Calculations on trigonal silicon carbide (space group No. 156) (at 3 GPa) with HSE06@PBE yield a calculated bandgap of 2.66 eV. Measurements on SiC (4H, P63mc) at ambient pressure find a band gap of 3.26 eV (300 K).

With vdW-DF-cx, we obtain for AuBNI (space group P3m1) a calculated bandgap of 0.00 eV.

Calculations on cubic strontium stannate with HSE06 yield a calculated bandgap of 3.22 eV. When SrSnO3 (Pnma) is measured, the band gap is 4.16 eV.

With HSE06@PBE, we obtain for rhombohedral InGaPAs (space group No. 160) (ε_biax = -1% in the (0001) plane) a calculated bandgap of 0.84 eV.

With PBE, we obtain for BaMnSb2 (space group I4/mmm) (+2.4% biaxial strain in the (001) plane, other dimensions held) (remark: not the ground state) a calculated bandgap of 0.00 eV.

With HSE06, we obtain for tetragonal Ba2HfTiO6 (space group No. 123) (remark: doubtful: the cells may differ in a second way, such as a distortion that only some of them made, so their differences needn't come from the stated change) a calculated bandgap of 3.89 eV. As measured, BaHf0.5Ti0.5O3 (alloy, amorphous) has an optical gap of 4.6 eV (film, direct allowed transition fit, spectroscopic ellipsometry).

With HSE06, we obtain for monoclinic HfZrS2Se2 (space group No. 8) (+2.25% strain along the [001] axis, no transverse cell relaxation) a calculated bandgap of 1.23 eV.

Calculations on rhombohedral LaCo3B4O12 (space group No. 155) (+3% (0001) biaxial strain, out-of-plane dimension fixed) with HSE06 yield a calculated bandgap of 3.51 eV.

With PBE+D3(BJ), we obtain for gallium arsenide a calculated bandgap of 0.37 eV. In experiments on it, the band gap is 1.43 eV (sphalerite, at Γ).

Calculations on SrTl (space group Pm-3m) with PBEsol+D3(BJ) yield a calculated bandgap of 0.00 eV.

With PBEsol, we obtain for tetragonal Ga3SbS4 (space group No. 139) (ε_biax = -3% in the (001) plane) a calculated bandgap of 0.00 eV.

Calculations on a two-dimensional crystal of ordered GeS1.25Se0.75 with HSE06 (remark: doubtful: the step to a band edge, which was taken from another method's bands, may not hold here) yield a calculated bandgap of 0.53 eV.

With PBEsol, we obtain for trigonal WMoS3Se (space group No. 156) a calculated bandgap of 0.70 eV.

Calculations on orthorhombic VWC2 (space group No. 25) (ε_biax = -4.5% in the (001) plane) with PBEsol yield a calculated bandgap of 0.00 eV.

Calculations on cubic RuGe (space group No. 221) with HSE03 yield a calculated bandgap of 0.00 eV. Experimentally, RuGe (B20 cubic, P213) has a band gap of 0.15 eV (ceramic, electrical resistivity).

Calculations on hexagonal TiReS4 (space group No. 187) with rev-vdW-DF2 yield a calculated bandgap of 0.00 eV.